Calculated properties

Co3Cu2Be2Al2 (I4/mmm) by phonons alone in PBEsol, at 300 K → electron mean free path at 300 K 34.2 nm
VTi$_2$B$_4$ (Imm2) by r²SCAN → volume per atom 9 Å³/atom
indium selenide bromide (Pmn2$_1$) by r²SCAN+rVV10 → electron density-of-states effective mass 0.27 m_0, effective electron mass m$_n$* in the direction of lowest mass 0.24 m_0, effective electron mass m$_n$* in the direction of largest mass 0.31 m_0, vertical energy gap from the conduction band edge to the next band up 0.67 eV, hole DOS mass 2.02 m_0, effective hole mass m$_h$* along the direction of smallest mass 1.22 m_0
ZrLi$_8$O$_6$ (R-3) by HSE06 → net magnetic moment μ 0.0 Bohr magnetons per atom
Hf$_2$LiN$_3$ (Cmce) by HSE06 → theoretical minimum direct band gap 1.40 eV, density 7.74 g cm⁻³
RhMnAs (P-62m) by r²SCAN → volume per atom 15 Å³/atom [observed: volume 15.02 Å³/atom (diffraction)]
Li$_2$Na$_2$Rb$_2$Te$_5$ (Imm2) by r²SCAN → enthalpy of formation -1.0 eV atom⁻¹
PaRhBa$_2$O$_6$ (Fm-3m) by r²SCAN → enthalpy of formation -2.9 eV atom⁻¹
GaFeRh$_2$ (Fm-3m), double counting: fixed, kelvin: 600 by PBEsol+DMFT at 600 K with a fixed double counting, paramagnetic → charge gap of the paramagnetic DMFT solution 0.0 eV, largest long-time local moment (z component, paramagnetic DMFT) 3.0 Bohr magnetons, largest single-axis instantaneous local moment from dynamical mean-field theory 3.13 Bohr magnetons
PdPbF$_4$ (I4/mcm) by r²SCAN+rVV10 → volume per atom 15 Å³/atom
Cs2Pd (P63/mmc) by r²SCAN → density 4.99 g cm⁻³, cohesive energy E$_c$ 1.76 eV atom⁻¹
Al$_2$CuLi (Fm-3m) by phonons alone in r²SCAN, at 300 K → electron mean free path λ at 300 K (r2SCAN) 18.1 nm
NaBe4P3 (R-3m) by r²SCAN+rVV10 (remark: without LO-TO splitting) → highest-frequency Γ mode without LO–TO splitting 688 cm-1
thorium(IV) phosphide (I-43d) by r²SCAN's bands fitted to HSE06's (with spin-orbit coupling) → HSE06+SOC band gap of the bands used 0.51 eV
CaZrMoH6 (F-43m), no spin by r²SCAN → volume per atom 9 Å³/atom
cubic platinum dibismuthide by r²SCAN → density 13.13 g cm⁻³, energy above the convex hull of competing phases 13 meV atom⁻¹, cohesive energy E$_c$ 3.68 eV atom⁻¹, N(E$_F$) 0.28 per eV per atom [observed: density 13.526 g/cm³ (pyrite, 298 K)]